First-principles data

| formula | symmetry | system | theory | remark | result | expt. |
|---|---|---|---|---|---|---|
| Zr2SSe2Te | Pm | sheet, 2 layers | vdW-DF-C09 | doubtful | work function φ 5.05 eV | - |
| (010)-oriented monoclinic Pt2GeSi surface | P2_1/m, No. 11 | 7.3 Å slab | r²SCAN | - | density of states N(E) averaged over approximately E_F ± 0.2 eV 0.349 states/eV per atom | - |
| tetragonal BaZrO3 | I4/mcm, No. 140 | N replacing O (site 2 of 2), doped with 8.33% nitrogen | GGA-PBEsol | doubtful | maximum atom-resolved spin moment 0.566 μ_B | - |
| (11-20)-oriented rhombohedral In5PAs4 surface | R3m, No. 160 | 4.3 Å slab | r²SCAN | - | γ_surf 0.48 J/m2 | - |
| delafossite YCuO2 | R-3m | Zn substituting for Cu, 1 in 7 | LDA+U | doubtful | net spin magnetization integrated over the cell 0.477 μ_B; maximum atom-resolved spin moment 0.128 μ_B | - |
| orthorhombic HgZn2Se3 | Imm2, No. 44 | - | HSE06@PBE | - | calculated smallest direct gap 1.296 eV | - |
| CsCl-type RbBr | Pm-3m | (110) surface, 8.6 Å film | LDA | - | γ_surf 0.24 J/m2 | - |
| CsYO2 | P63/mmc | neutral Li interstitial, 32-atom cell, from the pure elements | GGA-PBEsol | - | E_form 1.26 eV | - |
| Sb | - | (0001) film, about 7 Å thick | GGA-PBEsol | doubtful | density of states N(E) averaged over approximately E_F ± 0.2 eV 0.089 states/eV per atom | - |
| H2CdO2 | P-3m1 | under -1.6% of biaxial strain in the (0001) plane (on the ordered crystal's own axes) | B3LYP | - | calculated largest gap near E_F 3.761 eV; calculated highest occupied to lowest unoccupied eigenvalue gap 3.761 eV | H2CdO2 (P-3m1): band gap 4.45 eV (nanostructure, 40 nm, optical absorption) |
| (100)-oriented rock-salt GeTe surface | - | 12.0 Å slab | GGA-PBEsol | doubtful: the cells may differ in a second way, such as a distortion that only some of them made, so their differences needn't come from the stated change | electron affinity 3.79 eV | GeTe (R3m): electron affinity 4.2 eV (2e+20 carriers per cm³, from Al-Al2O3-GeTe junction, tunnelling) |
| (100)-oriented orthorhombic Cd2Hg2ZnS5 surface | Imm2, No. 44 | 8.1 Å slab | revPBE+D3 | - | γ_surf 0.52 J/m2 | - |
| (001)-oriented B27 FeB surface | - | 8.0 Å slab | GGA-PBE | - | magnetic moment 0.89 μ_B/atom | - |
| Sb4Se3Te3 | Pm | sheet, 3 layers | r²SCAN | - | calculated VBM–CBM gap 0.31 eV | bulk Sb2Se1.5Te1.5 (alloy): optical gap 0.09 eV (optical properties) |
| monoclinic Mo2SSe3 | P2_1/m, No. 11 | - | vdW-DF | - | directionally averaged hole effective mass (harmonic mean) 0.902 m_e | - |
| trigonal KTlCl2 | P-3m1, No. 164 | - | GGA-PBEsol | - | a 4.321 angstrom; cell parameter along the c axis 7.641 angstrom; calculated density 4.225 g/cm³; mean nearest-neighbour (NN) spacing 3.126 angstrom; min. internuclear distance 3.110 angstrom | - |
| orthorhombic Ca2CuAl7 | Cmm2, No. 35 | - | GGA-PBEsol | - | a 5.850 angstrom; unit cell dimension b 5.866 angstrom; cell parameter along the c axis 11.36 angstrom | - |
| cubic TiNbCo4 | F-43m, No. 216 | neutral Ti monovacancy, 24-atom host supercell | GGA-PBEsol | doubtful | net spin magnetization integrated over the cell 2.379 μ_B; maximum atom-resolved spin moment 0.407 μ_B | - |
| HfSiC2 | P63mc | neutral Si-on-C antisite (next to 1 Hf and 3 Si), 32-atom cell, from the pure elements | LDA | doubtful: it includes the strain energy of another functional's geometry | E_form 0.61 eV | - |
| (100)-oriented orthorhombic HgGeSe2 surface | Pmn2_1, No. 31 | 5.9 Å slab | GGA-PBEsol | - | mean nearest-neighbour (NN) spacing 2.419 angstrom; height difference between the highest and lowest nuclei in the film 4.504 angstrom; min. internuclear distance 2.289 angstrom | - |
| orthorhombic ScNbAl2Sb2 | F222, No. 22 | - | LDA | - | density of states N(E) averaged over approximately E_F ± 0.4 eV 0.491 states/eV per atom | - |
| orthorhombic K3AuSi3Ge | Pmn2_1, No. 31 | - | optB88-vdW | - | directionally averaged hole effective mass (harmonic mean) 0.478 m_e | - |
| rhombohedral GeBi2Te4 | R-3m, No. 166 | Ga replacing Ge, 1 in every 4 substituted | MACE-MPA-0 (machine-learned potential) | doubtful: it includes the strain energy of another functional's geometry | substitutional energy -0.26 eV | - |
| orthorhombic PbSe | Cmcm, No. 63 | 2D slab, 3-layer | PBE0@PBE | - | electron affinity 3.08 eV | PbSe (Fm-3m): electron affinity 4.2 eV |